DFT results

MgSnGe₂N₄ (space group No. 8) (pressurized to 10 GPa) was studied in LDA (remark: doubtful), where its harmonic mean of the directional hole effective masses equals 0.730 m_e. Within rev-vdW-DF2, SnGe₃S₂Se₂ (space group No. 6) (uniaxial strain ε = -2.4% along [010]) is found to have a harmonic mean of the directional hole effective masses of 0.410 m_e, an energy difference ΔE with respect to the unstrained lattice of 2.257 meV per atom and a uniaxial stress σ (positive in tension) of -1.286 GPa. Within PBE, orthorhombic tantalum(V) nitride is found to have a harmonic mean of the directional hole effective masses of 0.553 m_e. double perovskite LiLa₂RuO₆ ((010) biaxial strain, ε = -2.25%) was studied in TPSS, where its harmonic mean of the directional hole effective masses equals 2.206 m_e and its maximum atom-resolved spin moment equals 1.905 μB. In experiments on unstrained LiLa2RuO6 (P21/c), the ordered moment is 2.2 μB (for Ru, give or take 0.2, by neutron diffraction). 4H-silicon carbide (uniaxial strain ε = +2.4% along [1-100]) was studied in PBEsol, where its harmonic mean of the directional hole effective masses equals 0.709 m_e, its energy difference ΔE with respect to the unstrained lattice equals 8.011 meV per atom and its uniaxial stress σ (positive in tension) equals 10.84 GPa. Measurements on unstrained SiC (4H, P63mc) find a hole mass of 1 m_e (300 K). Within LAK, TiZrO₄ (space group No. 166) is found to have a harmonic mean of the directional hole effective masses of 0.656 m_e. SnZn₃O₄ (space group No. 12) was studied in LDA, where its harmonic mean of the directional hole effective masses equals 1.104 m_e. Within r2SCAN+D3(BJ), LaF3 (space group Pnma) (+1% uniaxial strain along [100]) is found to have a harmonic mean of the directional hole effective masses of 1.422 m_e, an energy difference ΔE with respect to the unstrained lattice of 0.537 meV per atom and a uniaxial stress σ (positive in tension) of 1.230 GPa. Within PBE+SOC, GaAlAsSb (space group No. 160) is found to have a harmonic mean of the directional hole effective masses of 0.104 m_e. Within PBE, BaAl2HfO6 (space group R32) (at 4.5 GPa) (remark: doubtful) is found to have a harmonic mean of the directional hole effective masses of 1.064 m_e. Within GLLB-SC, AlSiGeTaO₈ (space group No. 119) (biaxially strained by +1% in the (001) plane, cell otherwise fixed) is found to have a harmonic mean of the directional hole effective masses of 1.760 m_e. Within r2SCAN+rVV10, PbZrO3 (space group P4mm) (+1% biaxial strain in the (001) plane) is found to have a harmonic mean of the directional hole effective masses of 0.605 m_e.